Computed values

orthorhombic BaIr2Sn5 in Immm by MACE-MPA-0 (machine-learned potential) -> cell volume per atom 25.2 A^3/atom
monoclinic K4NiO4 in C2/m, same cell size and shape as Rb4NiO4 by SCAN+rVV10 -> maximum local spin moment 0.966 Bohr magnetons
C12H10Cl2ZnN2O4 in P-1 by rVV10 (remark: doubtful) -> directional harmonic mean hole mass ⟨1/mh*⟩⁻¹ 1.540 mₑ
monoclinic perfluoropentacene in P2_1/c by rVV10 -> cell volume per atom 10.8 A^3/atom [experimental value: volume 11.07 Å³/atom (173 K, diffraction)]
monoclinic TiNi2Al5 in P2/m by MACE-MPA-0 (machine-learned potential) -> ΔEf -0.29 eV per atom
tetragonal HfWO4 in I-4m2 by SevenNet-0 (machine-learned potential) (remark: doubtful: it relaxed to a cell whose proportions differ from the given one's by over 8%) -> elastic stiffness constant C44 15.91 GPa, polycrystalline Poisson's ratio ν (Hill average) 0.403, polycrystalline longitudinal elastic wave velocity vl 4.376 km s⁻¹, transverse acoustic velocity vT in polycrystalline form 1.767 km s⁻¹, θD from the mean sound velocity 246.6 K
monoclinic Ti6C3N2 in C2/m, biaxial ε∥ = -2%, (010) plane by optPBE-vdW -> electronic density of states near the Fermi level (within about 0.4 eV) 0.363 states/eV per atom, E_strain 13.53 meV atom⁻¹, mean in-plane stress (negative in compression) -10.04 GPa
tetragonal TiNiCo2 in P4/mmm by AM05 -> electronic density of states near the Fermi level (within about 0.2 eV) 0.890 states/eV per atom, mean Fermi speed 2.399 10⁵ m/s, spin polarization near EF -65.34 %, maximum local spin moment 0.876 Bohr magnetons
tetragonal Ir3CuAl4 in I4/mmm, I4/mmm ordered phase, 42% dissimilar pairs by r2SCAN+SOC (remark: doubtful: it includes the strain energy of another functional's geometry) -> energy difference ΔE with respect to the P4/mmm ordered configuration 5.191 meV atom⁻¹
cubic Fr2AgCl6 in Fm-3m by PET-MAD-S 1.6 (machine-learned potential) -> cell volume per atom 30.1 A^3/atom
triclinic C6H8In2O4 in P-1 by HSE06+BSE -> binding energy of the lowest zero-momentum exciton 1.110 eV, lowest optically allowed excitonic transition energy 3.442 eV, real part of the complex refractive index at 589 nm with excitonic effects 2.073
PdCoO2 delafossite by GGA-PBEsol -> cell volume per atom 10.1 A^3/atom
orthorhombic Ti3ZrC3 in Cmcm, same cell size and shape as Ti3VC3 by HISS -> theoretical band-gap energy 0.00 eV
Lu2Bi4O9 in C2, on the lattice of La2Bi4O9 by r²SCAN -> theoretical band-gap energy 1.88 eV
tetragonal ScMnGe in P4/nmm by GGA-PBEsol -> shear modulus (VRH average) 65.57 GPa, E_Hill 165.9 GPa, elastic stiffness constant C11 173.9 GPa, elastic stiffness constant C12 106.8 GPa, elastic stiffness constant C13 71.77 GPa, elastic stiffness constant C33 210.2 GPa
orthorhombic VRh in Pmma, same cell size and shape as NbRh by HSE -> electronic density of states near the Fermi level (within about 0.2 eV) 0.534 states/eV per atom, spin polarization near EF 31.86 %, maximum local spin moment 2.310 Bohr magnetons